Computed values

At the GGA-PBE level, α-Cr2O3 (remark: in its own antiferromagnetic order) shows a magnetic moment of 0.00 μB/atom. At the GGA-PBEsol level, GdAlO3 perovskite in Pnma (remark: in its own antiferromagnetic order) shows a magnetic moment of 0.00 μB/atom. At the vdW-DF-cx level, A15 Nb3Sn in Pm-3n shows a magnetic moment of 0.00 μB/atom. At the HSE level, UB4 in P4/mbm shows a magnetic moment of 0.47 μB/atom. At the r²SCAN+rVV10 level, CrF2 in P2_1/c shows a magnetic moment of 1.33 μB/atom. At the r²SCANh level, La5Ge3 in P6_3/mcm shows a magnetic moment of 0.20 μB/atom. At the HSE level, A15 Nb3Al in Pm-3n shows a magnetic moment of 0.00 μB/atom. At the r²SCAN+rVV10 level, CrF3 in R-3c (remark: in its own antiferromagnetic order) shows a magnetic moment of 0.00 μB/atom. At the HSE level, NiO in Fm-3m (remark: in its own antiferromagnetic order) shows a magnetic moment of 0.00 μB/atom. At the RPBE level, LiYbW2O8 in P2/c shows a magnetic moment of 0.08 μB/atom. According to r²SCAN, LuCo3B2 in P6/mmm has a magnetic moment of 0.05 μB/atom. According to r²SCAN+rVV10, Nd3Te4 in I-43d (remark: 4f moments left out) has a magnetic moment of 0.00 μB/atom. According to PBE0, fluorite-type TbO2 (4f states included as valence states) (remark: in its own antiferromagnetic order) has a magnetic moment of 0.00 μB/atom. At the r²SCAN+rVV10 level, cubic LaH2 shows a magnetic moment of 0.00 μB/atom. At the GGA-PBEsol level, A15 Ti3Ir shows a magnetic moment of 0.00 μB/atom. At the r²SCAN0 level, DyFeO3 in Pnma (remark: in its own antiferromagnetic order; 4f moments left out) shows a magnetic moment of 0.00 μB/atom. According to optB86b-vdW, NaYbP2S6 in P-1 has a magnetic moment of 0.09 μB/atom. Experimentally, CrAs (zincblende, F-43m) has a saturation moment per atom of 1.5 μB (film, 300 K, epitaxial on GaAs(001), field in plane, SQUID magnetometry). At the optB88-vdW level, MnP-type CrAs (remark: in its own antiferromagnetic order) shows a magnetic moment of 0.00 μB/atom. According to r²SCAN+rVV10, CoPS3 in C2/m (remark: in its own antiferromagnetic order) has a magnetic moment of 0.00 μB/atom. According to PBE+D3, Sr2CuO2Cl2 in I4/mmm has a magnetic moment of 0.00 μB/atom. Experimentally, YFe2 (Fd-3m) has a saturation moment per atom of 0.967 μB (0 K). According to r²SCANh, C15 YFe2 in Fd-3m has a magnetic moment of 1.27 μB/atom. At the r²SCAN0 level, zircon-type YCrO4 (remark: in its own antiferromagnetic order) shows a magnetic moment of 0.00 μB/atom. According to optB88-vdW, CeIn3 in Pm-3m (remark: in its own antiferromagnetic order) has a magnetic moment of 0.00 μB/atom. Experiment gives YTiO3 (Pnma) a saturation moment per atom of 0.166 μB (single crystal). At the r²SCAN level, orthorhombic YTiO3 shows a magnetic moment of 0.20 μB/atom. According to r²SCAN, BaMnF4 in Cmc2_1 (remark: in its own antiferromagnetic order) has a magnetic moment of 0.00 μB/atom. Experiment gives FeGe (P213) a saturation moment per atom of 0.5 μB (cubic B20). At the OFR2 level, B20 FeGe in P2_13 shows a magnetic moment of 0.53 μB/atom. When Mn2VGa (Fm-3m) is measured, the saturation moment per atom is 0.47 μB (polycrystal, 5 K, magnetometry). At the AM05 level, Heusler Mn2VGa in Fm-3m shows a magnetic moment of 0.48 μB/atom. When GdIr2 (Fd-3m) is measured, the saturation moment per atom is 2.28 μB (cubic Laves). At the RPBE level, GdIr2 in Fd-3m shows a magnetic moment of 2.34 μB/atom. In experiments on CrSb2 (I4/mcm), the saturation moment per atom is 0.4 μB (saturation moment). At the PBE+D3 level, marcasite CrSb2 (remark: D3 may have made this false; in its own antiferromagnetic order) shows a magnetic moment of 0.00 μB/atom. According to PBE0, thortveitite-type Mn2P2O7 in C2/m (remark: in its own antiferromagnetic order) has a magnetic moment of 0.00 μB/atom. At the rev-vdW-DF2 level, CrOCl in Pmmn (remark: in its own antiferromagnetic order) shows a magnetic moment of 0.00 μB/atom. At the HSE level, C40 NbSi2 shows a magnetic moment of 0.00 μB/atom.